Computed values

When a (100) slab of Al₄Tb in Imma is calculated with r²SCAN, the electron work function is 4.00 eV.
When CuSc8Al7F48 in P-1 is calculated with HSE06, the calculated Eg is 4.17 eV.
We ran DD-r²SCANH with spin-orbit coupling on CdMg₄Te₅ in I-4 and found that its calculated Eg is 3.35 eV.
When C₅H₄O₂N₄ in P-1 is calculated with r²SCAN+rVV10, the theoretical density is 1.62 g cm⁻³, the energy relative to competing phases is 430 meV/atom and the cohesive energy Ec is 4.89 eV per atom.
When Fe4Ni3 in I4/mmm (elements: metals) is calculated with r²SCAN, the energy cost of the most favourable interchange of two atoms of different species is 0.36 eV.
We ran r²SCAN on Zn₂CaAs₂ in P-3m1 and found that its formation energy per atom is -0.81 eV per atom.
We ran r²SCAN on a (105) slab of Dy₃SiS₂ in Immm and found that its electron work function is 2.92 eV.
We ran PBE0 on lithium hexafluorosilicate in Fm-3m and found that its calculated smallest direct gap is 10.14 eV and its theoretical density is 2.65 g cm⁻³. In the lab, Li2SiF6 (trigonal, P321) shows a density of 2.914 g/cm³ (X-ray density).
We ran PET-MAD on a (111) slab of Ga₁₂PdHo₄ in Im-3m and found that its E_ads(N₂, molecular) (MLIP energies and geometries) is -0.48 eV.
When a (121) slab of orthorhombic perovskite scandium aluminate is calculated with G0W0 from r²SCAN, with the vacuum from r²SCAN, the electron affinity χ of the lowest-energy surface from G_0W_0 is 1.30 eV and the E_vac − E_VBM (G0W0, lowest-energy surface) is 8.98 eV.
When LiAsN₂ in Pna2₁ is calculated with r²SCAN, the formation energy per atom is -0.25 eV per atom.
When Sm₂SrSe₄ in I-42d is calculated with r²SCAN+rVV10, the theoretical density is 6.55 g cm⁻³ and the energy relative to competing phases is 9 meV/atom.
When tausonite (strontium titanate) is calculated with r²SCAN+rVV10, the electron DOS mass is 2.12 m_e, the density of states effective mass of holes mdh is 5.02 m_e, the minimum interband spacing to the next-higher band over near-edge electron states is 0.00 eV, the minimum directional electron effective mass is 0.72 m_e, the largest principal value of the conduction-band effective mass tensor is 0.74 m_e and the splitting between the spin-up and spin-down conduction band minima is 0.00 eV. Measurements on SrTiO3 (Pm-3m) find an electron mass of 1.8 mₑ (roughly, a density-of-states mass, at light doping, below 9 K, from the electronic specific heat, on Nb-doped single crystals).
When a (10-10) slab of SnHfCu₂ in P6₃/mmc is calculated with r²SCAN, the electron work function is 4.92 eV.
When the (102) surface of TbFeAl in Amm2 is calculated with r²SCAN, the surface energy per unit area is 1.50 J m⁻².
When Cs16Hg8I7Br24Cl in Cm is calculated with HSEsol, the volume per atom is 42.3 Å³/atom.
We ran r²SCAN+rVV10 on InRh₂La₂ in P4/mbm and found that its theoretical density is 8.64 g cm⁻³, its energy relative to competing phases is 34 meV/atom, its cohesive energy Ec is 5.32 eV per atom and its total density of states (TDOS) at EF is 0.57 per eV per atom.
When bismuth telluride in C2/m is calculated with r²SCAN+rVV10, the volume per atom is 34.7 Å³/atom. Measurements on Bi2Te3 (R-3m) find a volume of 33.95 Å³/atom (diffraction).
We ran r²SCAN+rVV10 on HgCuAgGeTe₄ in I-4 and found that its net magnetic moment μ is 0.00 μB per atom.
When Cr₃Ta₃N in Fd-3m is calculated with r²SCAN, the formation energy per atom is -0.41 eV per atom.
We ran r²SCAN on LuSn3 in Cmcm and found that its net magnetic moment μ is 0.00 μB per atom.
We ran r²SCAN+rVV10 on TlCo₂Th₂ in Cmmm and found that its degree of elongation of the equilibrium particle shape is 1.06, its flatness of the Wulff polyhedron is 1.193, its Wulff area fraction of the main facet family is 33 %, its surface energy weighted by Wulff facet area fractions is 1.39 J m⁻², its E_form (5 nm NP) is 0.029 eV per atom and its equilibrium morphology sphericity is 0.94.
When diamond-cubic germanium is calculated with HSE06, the calculated Eg is 0.72 eV.
We ran HSE06 on Dy₂Te₅O₁₃ in P-1 (remark: 4f levels left out) and found that its calculated smallest direct gap is 4.26 eV.